Within DFT (r2SCAN), a (100)-cut slab of NbNi₈ (about 11 Å thick ({110} on the underlying cubic axes), with Co for the outermost Ni) is found to have a work function of 4.31 eV. Within DFT (PBEsol), the (0001) Ba₂NiF₆ surface in P3̄m1, #164 (9.0 Å film) is found to have a largest spin moment on one atom of 1.644 μB. A sheet of TaWS3Te was studied in r2SCAN+D3(BJ) (remark: doubtful), where its work function equals 5.75 eV. Cr₃Al₄ in I4/mmm, #139 was studied in hybrid DFT (HSE06), where its density of states within about 0.4 eV of the Fermi level equals 0.266 states/eV per atom, its spin polarisation near the Fermi level equals -21.90 % and its largest spin moment on one atom equals 2.477 μB. A neutral Cu vacancy in Ta₄CuGa in I422, #97 (24-atom cell, from the pure elements) was studied in MACE-MPA-0 (machine-learned potential), where its defect formation energy equals 1.62 eV. Within r2SCAN+SOC, the (100) surface of Pd3S in Cmcm (3.7 Å film) is found to have a computed band gap of 0.00 eV. Within MACE-MPA-0 (machine-learned potential), NaRhS₂ in P3̄m1, #164 is found to have an energy of formation of -0.74 eV/atom. the (101̄0) V₃W₃Ge₂ surface in R32, #155 (3.9 Å film) was studied in hybrid DFT (HSE06), where its work function equals 4.30 eV. the (001) TiNiSi-type YPdAl surface (11.5 Å film) was studied in r2SCAN+D3(BJ)-ATM, where its computed band gap equals 0.00 eV. A neutral Si vacancy (next to 1 Ge and 3 Si) in GeSi3 in Pmm2 (32-atom cell) was studied in optB86b-vdW, where its computed gap between filled and empty levels equals 0.000 eV. A neutral Li interstitial in Y3CuSiSe7 in P63 (24-atom cell) was studied in EV93 (remark: doubtful: the moment doesn't fit the electron count, so bands are partly filled on this k-mesh), where its net spin moment of the cell equals 0.628 μB and its largest spin moment on one atom equals 0.154 μB. Measurements on Fe3Al (Fm-3m) find a bulk modulus of 147 GPa (sound velocities). Within PET-OMat-S (machine-learned potential), Fe₃Al (triiron aluminide) in Immm, #71 is found to have a bulk modulus of 130 GPa. Within DFT (PBEsol), Pb4S3Se in Fmm2 is found to have a lattice constant a of 8.424 Å, a lattice constant b of 11.91 Å and a lattice constant c of 8.426 Å. Within hybrid DFT (HSE06), a neutral He interstitial in NaNbS6 in Cc (32-atom cell) is found to have a largest shift of a host atom of 0.142 Å. A neutral Al antisite on the As site (site 4 of 7) in ordered AlAs₀.₈₇₅Sb₀.₁₂₅ in Cm, #8 (32-atom cell) was studied in PBEsol+D3(BJ) (remark: doubtful: the moment doesn't fit the electron count, so bands are partly filled on this k-mesh), where its net spin moment of the cell equals 1 μB and its largest spin moment on one atom equals 0.075 μB. Within HSEsol, a (010) film of CdNiF4 (about 10 Å thick ({110} on the underlying tetragonal axes), with H for the outermost F) is found to have a net moment of 0.33 μB/atom. Cl substituting for B in NbB2 in P-3m1 (1 in 36) was studied in DFT (PBEsol), where its density of states within about 0.4 eV of the Fermi level equals 0.338 states/eV per atom. A neutral Cd vacancy in CdHgZn₂Te₄ in Amm2, #38 (32-atom cell) was studied in hybrid DFT (HSE06) (remark: doubtful: a hybrid seldom loses a moment, so this one has probably kept a false state from its start), where its computed widest gap near the Fermi level equals 1.109 eV, its computed gap between filled and empty levels equals 0.000 eV, its net spin moment of the cell equals 0.000 μB and its largest spin moment on one atom equals 0.000 μB. the (100) NaLiTe surface in P4/nmm, #129 (9.0 Å film) was studied in sX-LDA, where its ionization energy equals 4.97 eV. Within DFT (PBEsol), a (110) film of CaSnO3 (about 12 Å thick (on the ordered crystal's own axes), with Ba for the outermost Ca) (remark: doubtful: the cells may differ in a second way, such as a distortion that only some of them made, so their differences needn't come from the stated change) is found to have an ionization energy of 4.50 eV. the (112̄0) hexagonal uranium disilicide surface (8.0 Å film) was studied in PBEsol+SOC (remark: doubtful: differences from other cells or methods may come from unequal k-meshes, smearings or other settings), where its net moment equals 0.45 μB/atom. Within r2SCAN+rVV10, Al incorporated on the Mg sublattice in Ca₂MgCu₂ in P3̄m1, #164 (1 in 6) is found to have a density of states within about 0.4 eV of the Fermi level of 0.627 states/eV per atom. VGe2O6 in C2/c was studied in DFT (r2SCAN), where its shear modulus (Hill average) equals 52.47 GPa, its Young's modulus (Hill average) equals 132.5 GPa, its largest spin moment on one atom equals 0.848 μB, its Poisson's ratio (Hill average) equals 0.263, its longitudinal speed of sound in a polycrystal equals 6.168 km/s and its transverse speed of sound in a polycrystal equals 3.497 km/s. Ga incorporated on the Au sublattice (11-fold site) in CoAu₂In₂ in P3m1, #156 (1 in 12) was studied in DFT (r2SCAN), where its substitution energy equals 0.13 eV. Within DFT (PBEsol), MgPb₂SSe₂ in Imm2, #44 is found to have a bulk modulus of 58 GPa. A neutral Zn vacancy in Cu₇Zn in Fm3̄m, #225 (32-atom cell) was studied in optB86b-vdW, where its density of states within about 0.4 eV of the Fermi level equals 0.306 states/eV per atom. Sb incorporated on the Bi sublattice (site 2 of 2) in Ba₈Bi₅Te in I4̄, #82 (1 in 10) was studied in hybrid DFT (HSE06) (remark: doubtful: it includes the strain energy of another functional's geometry), where its substitution energy equals -0.26 eV. Within HSE03, the (100) InBi₃Te₄ surface in I4/mmm, #139 (16.0 Å film) (remark: doubtful) is found to have a density of states within about 0.2 eV of the Fermi level of 0.409 states/eV per atom. Within MN15-L, YMoN3 in C2/c is found to have a computed band gap of 2.44 eV. Within MACE-MPA-0 (machine-learned potential), LaHfAu2Ga2 in P-6m2 is found to have a lowest optical phonon at the zone centre (negative if imaginary) of 62.56 cm⁻¹. Within DFT (r2SCAN), the (110) surface of Co2PdAl3 in P4/mmm (5.9 Å film) is found to have a mean distance to the nearest neighbour of 2.480 Å, a distance between the film's outermost nuclei of 4.113 Å and a shortest distance between two atoms of 2.431 Å. The (110) surface of ScZrIrAg in F-43m (9.3 Å film) was studied in vdW-DF-cx, where its work function equals 3.96 eV.